DFT results

AlNbN2Br2 (space group Pm, no. 6)
functional: DFT-LDA
theoretical E_g (direct): 1.860 eV

AlBNP(0 1 0) (space group Cm, no. 8), t_film = 6.1 Å
functional: DFT (PBEsol)
theoretical E_g (direct): 1.235 eV

MgZnSe2(10-10) (space group P63mc, no. 186), t_film = 7.2 Å
functional: HSE06 hybrid DFT
theoretical E_g (direct): 2.891 eV

rutile germanium oxide (space group P42/mnm, no. 136)
functional: DFT-LDA
theoretical E_g (direct): 1.276 eV
lab value: band gap 4.68 eV (rutile, 10 K, optical absorption)

Cu2SO4 (space group Fddd), sheet, 1 layer
functional: vdW-DF2
theoretical E_g (direct): 2.301 eV

CuPt-type InAlP2(11-20), t_film = 8.0 Å
functional: rSCAN
theoretical E_g (direct): 2.025 eV
lab value: Al0.5In0.5P (alloy, F-43m): smallest direct gap 2.61 eV (film, 6e+17 carriers per cm³, p-type cladding layer in laser structure, photoreflectance)

calcium iodide (CaI2) (space group Pnnm, no. 58), (0 0 1) face, t_film = 9.1 Å
functional: HSE06@PBE
theoretical E_g (direct): 4.804 eV

Si3H (space group P-3m1, no. 164), isolated sheet, 1L
functional: WC
theoretical E_g (direct): 1.344 eV